- tetragonal SrAl$_2$HfO$_6$ in P4/mmm, at 2 GPa: PET-OMat-S (machine-learned potential) V/N 10.1 Å³/atom
- trigonal Cd$_3$S$_2$Se in P3m1: GGA-PBEsol V/N 25.9 Å³/atom
- eskolaite (Cr$_2$O$_3$): GGA-PBEsol V/N 9.3 Å³/atom [lab value: volume = 9.64 Å³/atom (298 K, diffraction)]
- hexagonal AuInSn$_2$ in P$\bar{6}$m2: r²SCAN V/N 26.0 Å³/atom